{"formula": "N4ScTi3", "sg": "Cmmm, no. 65", "case": "nitrogen-site carbon (next to 1 Sc and 5 Ti), x_C = 12.5%", "xc": "DFT-PBEsol", "lattice constant a [Å]": 6.057, "lattice constant b [Å]": 8.556, "lattice constant c [Å]": 3.021, "mean distance from the doped site to its 6 nearest neighbours [Å]": 2.128, "change in volume per atom [%]": 0.871}
{"formula": "CdCuO8SSe", "sg": "Cm, no. 8", "xc": "DFT (LDA)", "net moment [μB per atom]": 0.08}
{"formula": "Fe3NiPdPt", "sg": "Amm2, no. 38", "case": "(010) facet, 3.7-Å-thick slab", "xc": "DFT-PBEsol", "mean distance to the nearest neighbour [Å]": 2.433, "distance between the film's outermost nuclei [Å]": 2.563, "shortest distance between two atoms [Å]": 2.379}
{"formula": "NbMo", "sg": "Cmmm", "xc": "DFT-PBEsol", "density of states within about 0.2 eV of the Fermi level [states/eV per atom]": 0.606, "mean Fermi velocity [10⁵ m/s]": 7.885}
{"formula": "macedonite (lead titanate)", "case": "titanium-site bismuth, x_Bi = 25%", "xc": "DFT (LDA)", "net spin moment of the cell [μB]": 1, "largest spin moment on one atom [μB]": 0.227}
{"formula": "thortveitite (scandium disilicate)", "xc": "rigid-ion Morse (force field)", "volume [Å³ per atom]": 11.7, "experimental value": "volume = 11.47 Å³/atom (diffraction)"}
{"formula": "TiO2", "sg": "Pnma", "case": "(001) surface, 18.0 Å film", "xc": "DFT-PBEsol", "electron affinity [eV]": 3.98, "experimental value": "TiO2 (phase not stated): electron affinity = 3.9 eV"}
{"formula": "Cr2MoSi", "sg": "Ama2", "xc": "DFT-r2SCAN", "density of states within about 0.4 eV of the Fermi level [states/eV per atom]": 0.643}
{"formula": "chalcopyrite copper gallium sulfide", "case": "(110) facet, 7.6-Å-thick slab", "xc": "HSEsol", "theoretical smallest direct gap [eV]": 2.494, "experimental value": "bulk CuGaS2 (chalcopyrite, I-42d): band gap = 2.38 eV (298 K)"}
{"formula": "Janus PtSSe", "case": "sheet, 3-layer slab", "xc": "PBE+D3(BJ)", "mean distance to the nearest neighbour [Å]": 2.449, "height between the outermost atoms [Å]": 12.13, "mean spacing of the layers [Å]": 4.794}
{"formula": "β-tin-type indium antimonide", "case": "antimony-site tin, 6.25% Sn doping, -0.8% biaxial strain in the (001) plane", "xc": "DFT-PBEsol", "remark": "doubtful: the k-mesh, or the interpolation on it, may be too coarse", "density of states within about 0.4 eV of the Fermi level [states/eV per atom]": 0.431}
{"formula": "gray arsenic", "sg": "R-3m, no. 166", "case": "neutral interstitial hydrogen atom, periodic cell with 32 atoms", "xc": "PBE+D3(BJ)", "largest shift of a host atom [Å]": 0.413}
{"formula": "Nb2W2MoS10", "sg": "Cm", "case": "sheet, 2 layers", "xc": "r²SCAN+D3(BJ)", "work function [eV]": 6.03}
{"formula": "CsInO2", "sg": "P6_3/mmc, no. 194", "case": "(11-20) facet, 8.5-Å-thick slab", "xc": "MACE-MPA-0 (machine-learned potential)", "surface energy [J/m²]": 0.31}
{"formula": "Au2Ni3Sn2", "sg": "C2/m", "case": "(001) surface, 5.0 Å film", "xc": "DFT-PBE", "mean distance to the nearest neighbour [Å]": 2.563, "distance between the film's outermost nuclei [Å]": 3.439, "shortest distance between two atoms [Å]": 2.563}
{"formula": "silicon carbide", "sg": "Cm, no. 8", "case": "(010) facet, 7.2-Å-thick slab", "xc": "RPBE", "density of states within about 0.2 eV of the Fermi level [states/eV per atom]": 0.219}